Calculated properties

At the PBEsol level, ordered LiCl0.5Br0.5 (R-3m) (remark: without LO-TO splitting) shows a highest-frequency Γ mode without LO–TO splitting of 382 cm⁻¹.
According to HSE06, Au1 Ni2 Sn2 (P3m1) (remark: without LO-TO splitting) has a highest-frequency Γ mode without LO–TO splitting of 238 cm⁻¹.
According to PBEsol, In2 Mg1 Se6 Zn2 (P1) (-1% biaxial strain parallel to (100)) (remark: without LO-TO splitting) has a highest-frequency Γ mode without LO–TO splitting of 314 cm⁻¹.
At the LDA level, GeTe (germanium(II) telluride) (P3m1) (remark: without LO-TO splitting) shows a highest-frequency Γ mode without LO–TO splitting of 202 cm⁻¹. Experimentally, GeTe (rhombohedral, R3m) has a highest zone-centre phonon of 140 cm⁻¹ (A1 mode, Raman).
According to r2SCAN, Cu1 O1 Sc2 (R3m) (-1.5% biaxial strain parallel to (0001)) (remark: without LO-TO splitting) has a highest-frequency Γ mode without LO–TO splitting of 380 cm⁻¹.
According to optPBE-vdW, h-ditungsten trinitride (remark: without LO-TO splitting) has a highest-frequency Γ mode without LO–TO splitting of 680 cm⁻¹.
According to PBEsol, Ca2AsF (Pmmn) (remark: without LO-TO splitting) has a highest-frequency Γ mode without LO–TO splitting of 321 cm⁻¹.
According to PBEsol, Mo2VN3 (Amm2) (remark: without LO-TO splitting) has a highest-frequency Γ mode without LO–TO splitting of 618 cm⁻¹.
According to PBEsol+D3(BJ), B1 F1 Se1 (Amm2) (lattice fixed to that of BSF) (remark: without LO-TO splitting) has a highest-frequency Γ mode without LO–TO splitting of 1341 cm⁻¹.
According to HSE06, Ca2 N1 Sb1 Sr1 (P4/mmm) (remark: without LO-TO splitting) has a highest-frequency Γ mode without LO–TO splitting of 321 cm⁻¹.
At the PBEsol level, rock-salt InAs (Fm-3m) (-3% uniaxial strain along [110]) (remark: without LO-TO splitting) shows a highest-frequency Γ mode without LO–TO splitting of 132 cm⁻¹. In the lab, unstrained InAs (zincblende, F-43m) shows a highest zone-centre phonon of 217.4 cm⁻¹ (300 K, polarized micro-Raman).
According to r2SCAN, Au5 F8 In1 (I-4m2) (remark: without LO-TO splitting) has a highest-frequency Γ mode without LO–TO splitting of 475 cm⁻¹.